Calculated properties

[GGA-PBE] rock-salt silver(I) chloride in Fm-3m, under biaxial strain of -2% in the (111) plane: total (electronic + ionic) dielectric constant = 14.6 [measured: unstrained AgCl (Fm-3m): static permittivity 12.3 (at 2 MHz)]
[GGA-PBE] cubic K2Te (potassium telluride) in Fm-3m: total (electronic + ionic) dielectric constant = 6.3
[GGA-PBEsol] rhombohedral ordered Ga0.2Al0.8As in R3m (remark: doubtful): total (electronic + ionic) dielectric constant = 12.3
[GGA-PBEsol] orthorhombic ordered Hf0.25Ti0.75O2 in C222: total (electronic + ionic) dielectric constant = 69.7
[GGA-PBEsol] tetragonal ordered Zr0.75Ti0.25O2 in I-42m: total (electronic + ionic) dielectric constant = 42.9
[GGA-PBE] orthorhombic Zn3SSe2 in Imm2: total (electronic + ionic) dielectric constant = 10.3
[GGA-PBEsol] pyrite-type platinum diphosphide, under biaxial strain of -1.5% in the (001) plane: total (electronic + ionic) dielectric constant = 21.6
[LDA] orthorhombic HfSnO4 in Cmmm, under biaxial strain of +3% in the (001) plane: total (electronic + ionic) dielectric constant = 18.7
[GGA-PBEsol] Cs2AgAlF6 in Fm-3m: total (electronic + ionic) dielectric constant = 8.1
[GGA-PBE] Ga2Al3As5 in I-4m2, +1.6% biaxial strain in the (001) plane (remark: doubtful): total (electronic + ionic) dielectric constant = 14.1
[GGA-PBE] orthorhombic HfSiO4 (hafnium orthosilicate) in Cmmm: total (electronic + ionic) dielectric constant = 24.9 [measured: HfSiO4 (I41/amd): static permittivity 9.71 (powder, LCR meter at 1 MHz)]
[GGA-PBEsol] 2H-silicon carbide, +2.25% [0001]/[1-100] shear strain: total (electronic + ionic) dielectric constant = 10.6 [measured: unstrained SiC (6H): static permittivity 10.2 (20 K, at 1-100 kHz)]
[GGA-PBE] rosiaite-type lead metaantimonate, under an applied pressure of 6 GPa: total (electronic + ionic) dielectric constant = 13.7
[r²SCAN] alpha-germanium(IV) nitride, under biaxial strain of -1.6% in the (0001) plane: total (electronic + ionic) dielectric constant = 9.2 [measured: Ge3N4 (phase not stated): static permittivity 6.5 (film)]
[GGA-PBEsol] monoclinic Y2GeSiO7 in Cm: total (electronic + ionic) dielectric constant = 10.1
[GGA-PBE] GaAlP2 in P3m1, +1.5% uniaxial strain along [11-20], other dimensions held: total (electronic + ionic) dielectric constant = 11.7
[GGA-PBEsol] tetragonal ScSi2TaO8 in I-4m2, under biaxial strain of +0.75% in the (110) plane: total (electronic + ionic) dielectric constant = 13.8
[LDA] O1-nickel dioxide in P-3m1 (remark: doubtful): total (electronic + ionic) dielectric constant = 15.8
[GGA-PBE] Cu3TeS3Cl in R3m, -2.4% biaxial strain in the (10-10) plane, other dimensions held (remark: doubtful): total (electronic + ionic) dielectric constant = 13.4
[GGA-PBEsol] tetragonal Ba2AlTaO6 (barium aluminum tantalate) in P4/mmm (remark: doubtful): total (electronic + ionic) dielectric constant = 37.3
[GGA-PBEsol] NaCl-type cesium bromide: total (electronic + ionic) dielectric constant = 5.8 [measured: CsBr (phase not stated): static permittivity 6.38 (298 K, at 1.6 kHz)]
[GGA-PBE] trigonal ordered Ga0.5Al0.5N in P3m1, (11-20) biaxial strain, ε∥ = +1.5%, ε⊥ = 0: total (electronic + ionic) dielectric constant = 10.1
[GGA-PBE] monoclinic SnGeSi2O8 in P2/m: total (electronic + ionic) dielectric constant = 13.3
[GGA-PBEsol] orthorhombic LiC in Immm, under biaxial strain of +1.2% in the (001) plane: total (electronic + ionic) dielectric constant = 6.3